At the PW91 level, CaCu5-type YCu5 shows a volume of 14.9 Å³/atom. Experiment gives YCu5 (P6/mmm) a volume of 14.76 Å³/atom (diffraction).

At the PBE+U level, orthorhombic CuCrNbO4 (C2221) shows a volume of 16.0 Å³/atom.

At the PET-OMat-S (machine-learned potential) level, trigonal In3NPAs (P3m1) shows a volume of 23.8 Å³/atom.

According to SevenNet-l3i5 (machine-learned potential), monoclinic SnSi5C6 (Cm) has a volume of 11.3 Å³/atom.

At the PBEsol level, Pb2MoO5 (C2/m) shows a volume of 17.1 Å³/atom. Experimentally, it has a volume of 17.19 Å³/atom (293 K, diffraction).

According to PET-OMat-S (machine-learned potential), Sc3InAl2N6 (C2) (-2% uniaxial strain along [001]) has a volume of 10.7 Å³/atom.

At the PBEsol level, orthorhombic ordered Sn0.5Ge0.5O2 (Cmmm) (at 5 GPa) shows a volume of 10.5 Å³/atom.

According to PET-OMat-S (machine-learned potential), rhombohedral ordered Ga0.2Al0.8As (R3m) (-1% biaxial strain in the (11-20) plane) has a volume of 23.3 Å³/atom.

According to PBEsol, trigonal TiPbCSn (P3m1) has a volume of 20.4 Å³/atom.

At the MACE-MPA-0+D3(BJ) (machine-learned potential) level, trigonal ordered MoS1.5Se0.5 (P-3m1) (+3% biaxial strain in the (0001) plane) shows a volume of 19.2 Å³/atom.

According to PBE, hexagonal Ba4OBr6 (P63mc) (-0.75% uniaxial strain along [0001]) has a volume of 35.0 Å³/atom.

According to MEAM (force field), AlN (+1.2% uniaxial strain along [11-20]) has a volume of 10.5 Å³/atom. As measured, unstrained AlN (P63mc) has a volume of 10.43 Å³/atom (diffraction).

According to PBEsol, rhombohedral ordered Sn0.8Si0.2 (R-3m) has a volume of 31.6 Å³/atom.

According to r²SCAN, cubic CaMg4La (F-43m) has a volume of 28.3 Å³/atom.

According to LDA, orthorhombic TiSiO4 (Cmmm) has a volume of 8.9 Å³/atom.

At the GFN1-xTB (tight binding) level, Co3NiSi4 (R3) shows a volume of 11.7 Å³/atom.